formula & space group & system & experimental value & method & result \\
\hline
Na3AlP2 & Ibam & - & - & HSE06 hybrid DFT & calculated energy band gap 2.2 eV \\
tetragonal PtRhO4 & I4_1md & - & - & r2SCAN meta-GGA & calculated energy band gap 0.0 eV \\
cubic Rh2ZrIn & Fm-3m & without spin polarization & - & r2SCAN meta-GGA & ΔE_f -0.8 eV/atom \\
orthorhombic OsIrB2 & Imm2 & - & - & r2SCAN meta-GGA & calculated energy band gap 0.0 eV \\
monoclinic TiTaO4 & P2/c & - & - & r2SCAN meta-GGA & ΔE_f -3.1 eV/atom \\
monoclinic La2(CN2)3 & C2/m & - & - & HSE06 hybrid DFT & calculated smallest valence-to-conduction band separation at the same k-point 3.83 eV \\
CsAgCl2 & C2/c & - & - & r2SCAN meta-GGA & density ρ 4.00 g cm⁻³; E_coh 2.99 eV/atom \\
tetragonal LiAcF4 & I4_1/a & - & - & r2SCAN+rVV10 & cell volume per atom 14 Å³/atom \\
cubic LuYH3 & Fd-3m & - & - & DFT (PBEsol) & thermal pressure coefficient at 300 K (PBEsol) 1.56 MPa/K \\
tetragonal RbKLaNbO5 & P4/nmm & - & - & HSE06 hybrid DFT & cell volume per atom 17 Å³/atom \\
orthorhombic La3CoO6 & Cmc2_1 & - & - & r2SCAN+U & cell volume per atom 16 Å³/atom \\
hexagonal RbYS2 & P-6m2 & - & RbYS2 (R-3m): band gap 4.04 eV (doped, band edge in photoluminescence excitation) & HSE06 hybrid DFT & calculated energy band gap 3.4 eV \\
rhombohedral YFeF6 & R-3 & - & - & r2SCAN+U & calculated energy band gap 4.2 eV \\
orthorhombic Cs2CuNbSe4 & Fddd & - & - & DFT (PBE) & density ρ 4.30 g cm⁻³; energy relative to competing phases -37 meV/atom; E_coh 3.81 eV/atom \\
orthorhombic TlHgBr3 & Pnma & - & - & r2SCAN+rVV10 & density ρ 6.77 g cm⁻³; energy relative to competing phases 26 meV/atom; E_coh 2.21 eV/atom \\
hexagonal KNa2Cu3Te3 & P-6m2 & - & - & r2SCAN+rVV10 & cell volume per atom 25 Å³/atom \\
K2GdF5 & Cmcm & - & - & r2SCAN+rVV10 & magnetic moment per atom 0.0 μB per atom \\
defect chalcopyrite ZnGa2S4 & I-4 & - & - & a fit to the RPA's screening (on r2SCAN's bands) & inverse screening length 1.27 Å⁻¹ \\
monoclinic Cu4Mn7O16 & Pm & - & - & r2SCAN meta-GGA & calculated smallest valence-to-conduction band separation at the same k-point 0.42 eV \\
monoclinic La2O(CN2)2 & Pm & - & - & r2SCAN+rVV10 & magnetic moment per atom 0.0 μB per atom \\
monoclinic Na5SbO5 & C2/m & - & - & r2SCAN meta-GGA & ΔE_f -1.7 eV/atom \\
monoclinic TlInCl2 & P2_1 & - & - & r2SCAN+rVV10 & ΔE_f -1.1 eV/atom \\
monoclinic CrCoSiP & P2_1 & - & - & r2SCAN meta-GGA & incompressibility 169 GPa \\
Ca2Pt3O8 & R-3m & - & volume 13.13 Å³/atom (diffraction) & r2SCAN meta-GGA & cell volume per atom 13 Å³/atom \\